| crystal | space group | case | method | result | measured |
|---|---|---|---|---|---|
| rhombohedral PbGeF₆ | R3̄m, no. 166 | - | DFT-PBE | net magnetization 0.00 μB per atom | - |
| α-NaFeO₂ | - | - | r2SCANh | net magnetization 1.25 μB per atom | saturation moment per atom = 1.25 μB (in a saturating field, pulsed-field magnetization to 25 T) |
| monoclinic NaSrCu₂F₇ | C2/c, no. 15 | - | DFT-HSE06 | calculated minimum direct energy gap 4.50 eV | - |
| tetragonal PbBiO₂Cl | I4mm, no. 107 | - | HSE06+D3 | atomic volume 18.6 A^3/atom | PbBiO2Cl (Cmcm): volume = 19.49 Å³/atom (diffraction) |
| orthorhombic ScSi₂ | Cmcm, no. 63 | - | DFT-r2SCAN | enthalpy of formation -0.51 eV per atom | - |
| monoclinic Li₃V₂Si₂O₁₀ | Cm, no. 8 | - | r2SCAN+U | atomic volume 10.6 A^3/atom | - |
| orthorhombic Ca₃Ag₂Si₄ | Pbam, no. 55 | - | DFT-r2SCAN | net magnetization 0.00 μB per atom | - |
| trigonal CoRu₂O₆ | P3̄1m, no. 162 | - | r2SCAN+U+rVV10 | mass density 6.27 g/cc; energy above the lowest-energy combination of other phases 57 meV atom⁻¹ | - |
| triclinic Sr₂Fe₃O₈ | P1̄, no. 2 | - | DFT-r2SCAN | maximum local moment m_max 2.87 μ_B; magnetization 0.00 T | - |
| Ruddlesden–Popper antiperovskite Li₇O₂Br₃ | - | - | DFT-HSE06 | calculated minimum direct energy gap 6.22 eV | - |
| Ba2AsI | R-3m | - | DFT-r2SCAN | atomic volume 42.3 A^3/atom | - |
| orthorhombic Ti₆O₃Te₄I₂ | Immm, no. 71 | - | r2SCAN+D4 | mass density 5.24 g/cc; energy above the lowest-energy combination of other phases 20 meV atom⁻¹; N(EF) 0.11 per eV per atom | - |
| MnSe | P-3m1 | transition: Néel | r2SCAN linear response | linear-response Curie–Weiss temperature ΘCW -1555 K | MnSe (α, Fm-3m): Curie-Weiss temperature = -361 K (magnetic susceptibility) |
| orthorhombic NiCoAlO₄ | Imma, no. 74 | - | r2SCAN+U | mass density 5.29 g/cc; energy above the lowest-energy combination of other phases 42 meV atom⁻¹ | - |
| cubic NaBrO₃ | P2₁3, no. 198 | - | DFT-PBE | atomic volume 15.9 A^3/atom | volume = 15.09 Å³/atom (diffraction) |
| orthorhombic V₃Mn₆AlSi₂ | Immm, no. 71 | - | DFT-r2SCAN | net magnetization 1.15 μB per atom | - |
| orthorhombic Cs₃FeCl₅ | Cmcm, no. 63 | - | r2SCAN+U+rVV10 | atomic volume 30.7 A^3/atom | - |
| triclinic MnSbOF₅ | P1, no. 1 | - | r2SCAN+U | atomic volume 14.1 A^3/atom | - |
| triclinic Ag₃Au₅S₄ | P1, no. 1 | - | DFT-HSE06 | calculated minimum direct energy gap 1.95 eV | - |
| cubic BiIrSe | P2₁3, no. 198 | - | DFT-r2SCAN | atomic volume 21.3 A^3/atom | - |
| monoclinic RbKCrCl₄ | P2₁, no. 4 | - | r2SCAN+rVV10 | atomic volume 28.2 A^3/atom | - |
| monoclinic KH₃PO₄Cl | P2₁, no. 4 | - | r2SCAN+rVV10 | calculated energy band gap 6.12 eV | - |
| orthorhombic YPd₂ | Imma, no. 74 | - | DFT-r2SCAN | atomic volume 19.8 A^3/atom | - |
| monoclinic Li₄H₂B₄O₉ | C2, no. 5 | - | DD-r2SCANH | DD-r2SCANH minimum direct gap minus fundamental gap 0.09 eV | - |
| tetragonal SrOsSi | P4/nmm, no. 129 | - | r2SCAN+rVV10 | net magnetization 0.00 μB per atom | - |
| cubic Co₂BS₄ | Fd3̄m, no. 227 | - | DFT-PBE | calculated energy band gap 0.00 eV | - |
| monoclinic C₂HN₃Cl₄ | P2₁/m, no. 11 | - | r2SCAN+D3 | atomic volume 20.0 A^3/atom | - |
| orthorhombic LiCaBi | Pnma, no. 62 | - | DFT-r2SCAN | mass density 5.44 g/cc; energy above the lowest-energy combination of other phases -79 meV atom⁻¹; cohesive energy of the solid 2.95 eV per atom | - |
| NH4Br2 | P4/nmm | - | r2SCAN+rVV10 | mass density 2.74 g/cc; cohesive energy of the solid 2.94 eV per atom | - |
| cubic KBH4 | F-43m | - | DFT-PBE | atomic volume 12.7 A^3/atom | KBH4 (P42/nmc): volume = 12.01 Å³/atom (diffraction) |
| cubic LuPdZn₂ | F4̄3m, no. 216 | - | DFT-r2SCAN | net magnetization 0.00 μB per atom | - |
| trigonal MnZr₂Cl₆ | P3m1, no. 156 | - | r2SCAN+U | calculated minimum direct energy gap 1.07 eV | - |